DFT results

With PBEsol, we obtain for tetragonal Y2Sc2CAs2 (space group I4/mmm) an atomic volume of 19.6 Å^3/atom. Calculations on rhombohedral LiRhSe2 (space group R-3m) with TM yield an atomic volume of 17.9 Å^3/atom. Calculations on tetragonal Ta2CrIr (space group P4/mmm) (biaxial ε∥ = -3.6%, (001) plane) with HSE06 yield an atomic volume of 14.7 Å^3/atom. With LDA, we obtain for Nb6IrAl (space group Pm-3) an atomic volume of 16.5 Å^3/atom. With AM05, we obtain for trigonal BaCa2P2 (space group P-3m1) an atomic volume of 30.4 Å^3/atom. Calculations on Ga2Al3P2Sb3 (space group R3m) (at 3 GPa) with SOGGA yield an atomic volume of 24.0 Å^3/atom. With PBEsol, we obtain for monoclinic YCuS2 (space group P2/m) an atomic volume of 19.6 Å^3/atom. Experiment gives YCuS2 (Pnma) a volume of 21.06 Å³/atom (diffraction). With r2SCAN+rVV10, we obtain for rhombohedral rubidium hexafluorotungstate(V) (RbWF6) (space group R-3) an atomic volume of 15.1 Å^3/atom.